First-principles data

Cl2 Ni3 O10 Se4 (space group C2/m) by r2SCAN => average volume per atom 14.5 Å^3/atom
As1 Mn1 Te3 (space group R-3) by r2SCAN+rVV10 => density 5.71 g/cm^3, energy of cohesion 2.96 eV per atom
Li5SiN3 (space group C2221) by r2SCAN => ΔEf -0.86 eV per atom
Al1 Ca1 F6 Li1 (space group P31c) by HSE06 => magnetic moment per atom 0.00 μB per atom
Fe1 Mn2 O6 Sb1 (space group R3), transition: Curie by r2SCAN+rVV10 fit to orders => Curie-Weiss temperature from energy mapping -1021 K, spin-wave bandwidth (total-energy mapping method) 126 meV; vs experiment: Fe1 Mn2 O6 Sb1 (P21/c): Curie-Weiss temperature = -180 K (roughly, fitted between 300 and 500 K, from the magnetic susceptibility, on a polycrystal)
Cd5 K2 Mn3 P6 (space group R3m) by r2SCAN+rVV10 => average volume per atom 22.5 Å^3/atom
C1 Cr3 Ge1 (space group Cmcm), no spin by r2SCAN => bulk modulus 225 GPa
Na1 P1 Rh1 (space group P4/nmm), no spin by r2SCAN => ΔEf -0.69 eV per atom
Fe2 H1 O4 (space group C2/m) by r2SCAN+rVV10 => ΔEf -1.42 eV per atom
Bi1 Cr1 K1 O6 Os1 (space group R3) by r2SCAN+U => density 8.08 g/cm^3, energy above the convex hull of competing phases 72 meV per atom
Li3 Mg2 O6 Os1 (space group C2/m) by r2SCAN => largest site-resolved magnetic moment 1.41 Bohr magnetons, saturation magnetization 0.00 T, lowest energy among non-FM spin configurations, referenced to FM -19 meV per magnetic atom
F6 Ge2 Mn1 (space group C2/c) by r2SCAN+U => calculated band-gap energy 4.48 eV